We ran PBEsol+DMFT at 600 K with a fixed double counting, paramagnetic on orthorhombic V$_5$Ge$_4$ in Pnma (double counting: fixed, bands: pbesol, kelvin: 600) and found that its gap in the paramagnetic DMFT spectral function is 0.0 eV, its DMFT mass renormalization is 1.46, its DMFT-calculated electronic heat capacity coefficient per f.u. is 30.2 mJ/(mol K²), its largest long-lived local moment of the paramagnet along a single axis from dynamical mean-field theory is 0.62 μ_B and its largest equal-time local moment along one axis in DMFT is 2.03 μ_B. We ran HSE06 hybrid DFT on orthorhombic Li$_2$MgGeO$_4$ in Pmn2$_1$ and found that its calculated bandgap is 5.85 eV. When Li2MgGeO4 (Pmn21) is measured, the band gap is 5.47 eV (orthorhombic Pmn2_1, powder, 300 K, diffuse reflectance spectroscopy). We ran r²SCAN+rVV10 on bismuthinite (Bi2S3) in Pnma and found that its net magnetization is 0.00 μ_B/atom. When triclinic CsTe$_2$S$_4$ in P1 is calculated with r2SCAN meta-GGA, the rigidity modulus is 4 GPa and the modulus of elasticity is 11 GPa. When monoclinic Hg$_2$Mo$_2$O$_7$ in P2/c is calculated with r²SCAN+U, the net magnetization is 0.00 μ_B/atom. We ran r2SCAN meta-GGA on tetragonal Ti$_2$Zn$_2$In in I4/mmm and found that its net magnetization is 0.00 μ_B/atom. When orthorhombic YTe$_2$ in Immm is calculated with r²SCAN+rVV10, the E$_{form}$ is -1.40 eV atom⁻¹. We ran r2SCAN meta-GGA on tetragonal LaPtSi in I4$_1$md and found that its bulk modulus K is 115 GPa.